Calculated properties

## Ga2AlP2Sb (space group I-4m2)
HSE06@PBE results
calculated minimum vertical band gap: 1.249 eV

## wurtzite GaN (space group P63mc), -3% uniaxial strain along [0001]
GW (G0W0@PBEsol) results
calculated minimum vertical band gap: 3.217 eV
lab value: unstrained GaN (2H, P63mc): band gap 3.39 eV (direct)

## AlBAs2 (space group P-4m2), +1% biaxial strain in the (001) plane
HSE06@PBE results
calculated minimum vertical band gap: 1.371 eV

## LaBi2O4Cl (space group P4/mmm)
rVV10 results
calculated minimum vertical band gap: 1.363 eV
lab value: LaBi2O4Cl (P21/c): band gap 2.79 eV (powder, optical absorption edge)